{"formula": "CuAl2O4 spinel", "xc": "r²SCAN", "average volume per atom [Å^3/atom]": 9, "measured": "volume = 9.40 Å³/atom (diffraction)"}
{"formula": "Co4PtAl5", "sg": "P4/mmm", "xc": "r²SCAN", "average volume per atom [Å^3/atom]": 12}
{"formula": "Pr2ZrO2", "sg": "I4/mmm", "xc": "GGA-PBEsol", "remark": "doubtful: the cells may be in different spin or electronic states, so their differences needn't come from the stated change", "average volume per atom [Å^3/atom]": 21}
{"formula": "NiO", "sg": "R-3m", "case": "uniaxially strained by +1.5% along [1-100]", "xc": "PBEsol+U", "average volume per atom [Å^3/atom]": 9, "measured": "unstrained NiO (Fm-3m): volume = 9.08 Å³/atom (diffraction)"}
{"formula": "Ti2W3Ni", "sg": "C2", "case": "at 6 GPa", "xc": "MACE-MPA-0 (machine-learned potential)", "remark": "doubtful", "average volume per atom [Å^3/atom]": 15}
{"formula": "Mg3CdZn2Te6", "sg": "Cm", "xc": "HSE", "average volume per atom [Å^3/atom]": 32}
{"formula": "Ti3Co13", "sg": "P-6m2", "case": "at 4 GPa", "xc": "MACE-MPA-0 (machine-learned potential)", "average volume per atom [Å^3/atom]": 11}
{"formula": "KO", "sg": "Cmce", "xc": "HSE", "average volume per atom [Å^3/atom]": 19, "measured": "volume = 19.10 Å³/atom (diffraction)"}
{"formula": "Rh3Ni7", "sg": "C2/m", "case": "biaxial ε_∥ = +2%, (100) plane", "xc": "GGA-PBEsol", "average volume per atom [Å^3/atom]": 12}
{"formula": "RaSrCaFeS6", "sg": "F-43m", "xc": "r²SCAN", "average volume per atom [Å^3/atom]": 24}
{"formula": "BaCaSnAs2", "sg": "Cmc21", "xc": "GGA-PBEsol", "average volume per atom [Å^3/atom]": 29}
{"formula": "Ta3Nb2CrC6", "sg": "P3m1", "xc": "r²SCAN", "average volume per atom [Å^3/atom]": 11}
{"formula": "TiNb4C4", "sg": "I4/m", "xc": "GGA-PBEsol", "average volume per atom [Å^3/atom]": 12}
{"formula": "Ruddlesden-Popper Ba2SnO4", "xc": "HSE", "average volume per atom [Å^3/atom]": 16, "measured": "volume = 16.17 Å³/atom (diffraction)"}
{"formula": "pyrite-type GeO2", "xc": "r²SCAN", "average volume per atom [Å^3/atom]": 9, "measured": "GeO2 (P42/mnm): volume = 9.23 Å³/atom (diffraction)"}
{"formula": "Ga3BN2P2", "sg": "P3m1", "case": "at 3 GPa", "xc": "r²SCAN", "average volume per atom [Å^3/atom]": 14}
{"formula": "CrWPt6", "sg": "P-6m2", "xc": "HISS", "remark": "doubtful: the cells may be in different spin or electronic states, so their differences needn't come from the stated change", "average volume per atom [Å^3/atom]": 15}
{"formula": "Al6Si5", "sg": "R-3c", "case": "uniaxially strained by +2% along [0001]", "xc": "TPSS", "average volume per atom [Å^3/atom]": 19}
{"formula": "BiGaSO6", "sg": "P312", "xc": "GGA-PBEsol", "average volume per atom [Å^3/atom]": 11}
{"formula": "Rb4ZnCdSiSn", "sg": "Cm", "xc": "HSE", "average volume per atom [Å^3/atom]": 39}
{"formula": "Nb2WMoSe8", "sg": "Pmm2", "case": "uniaxially strained by +0.75% along [100]", "xc": "GFN1-xTB (tight binding)", "remark": "doubtful: it relaxed to a cell whose proportions differ from the given one's by over 8%", "average volume per atom [Å^3/atom]": 19}
{"formula": "Mg2PbZnTe4", "sg": "Pm", "case": "uniaxially strained by +0.5% along [100]", "xc": "GGA-PBEsol", "average volume per atom [Å^3/atom]": 33}
{"formula": "In3Al2N4As", "sg": "Imm2", "case": "biaxial ε_∥ = +1.6%, (001) plane", "xc": "GAM", "average volume per atom [Å^3/atom]": 16}
{"formula": "VMoSiC3", "sg": "P3m1", "xc": "GGA-PBEsol", "average volume per atom [Å^3/atom]": 11}
{"formula": "TaPb2", "sg": "Fddd", "xc": "r²SCAN", "average volume per atom [Å^3/atom]": 24}
{"formula": "beta-MoGe2", "sg": "I4/mmm", "case": "biaxial ε_∥ = +1.2%, (100) plane", "xc": "WC", "average volume per atom [Å^3/atom]": 15, "measured": "unstrained MoGe2 (Pnma): volume = 15.65 Å³/atom (diffraction)"}
{"formula": "Al2TeSe", "sg": "P3m1", "xc": "r2SCAN+rVV10", "average volume per atom [Å^3/atom]": 28}
{"formula": "TiPt2S2Se4", "sg": "P3m1", "case": "at 1.5 GPa", "xc": "rVV10", "average volume per atom [Å^3/atom]": 21}
{"formula": "Bi5SbS4Te5", "sg": "P3m1", "xc": "r2SCAN+D3(BJ)", "average volume per atom [Å^3/atom]": 30}
{"formula": "Ca2Al2Te5", "sg": "P-3m1", "case": "+1.6% biaxial strain in the (0001) plane", "xc": "PET-OMAD-S+D3(BJ) (machine-learned potential)", "average volume per atom [Å^3/atom]": 31}
{"formula": "Ti3S5Se", "sg": "R3", "xc": "GFN1-xTB (tight binding)", "remark": "doubtful: it relaxed to a cell whose proportions differ from the given one's by over 8%", "average volume per atom [Å^3/atom]": 18}
{"formula": "BiNi2GaO6", "sg": "R3", "xc": "SCAN+rVV10", "remark": "doubtful", "average volume per atom [Å^3/atom]": 10}